DFT results

WMoSi4 [C2/m], (100) surface, 3.9 Å film
functional: GGA-PBEsol
surface energy: 2.6 J/m²

orthorhombic tridymite (SiO2) [C2221]
functional: LDA
computed min. direct gap: 5.759 eV
observed: SiO2 (P42/mnm): optical gap = 8.75 eV (single crystal, 290 K, optical absorption threshold)

InP (indium monophosphide), (110) surface plane, d_slab = 12.4 Å
functional: LDA
mean nearest-neighbour distance: 2.503 Å
vertical distance between the film's topmost and bottommost nuclei: 10.77 Å
separation of the closest pair of atoms: 2.488 Å

cuprite red copper oxide
functional: LDA
cell volume per atom: 12 Å³/atom
observed: volume = 12.97 Å³/atom (diffraction)

LaP2Ru2(101) [I4/mmm], d_slab = 3.8 Å
functional: PW91
E_vac − EF: 4.4 eV

ordered In0.5Ga0.5Se [Cm], two-dimensional crystal, thickness of 3 layers
functional: PBE+D3(BJ)
ionization potential: 5.4 eV

wurtzite Si0.5Ge0.5
functional: rev-vdW-DF2
alloy formation energy referenced to the P63/mmc phases of silicon and germanium: 45.67 meV per atom

HfSSe [Cm]
functional: PBE+D3(BJ)
computed min. direct gap: 0.740 eV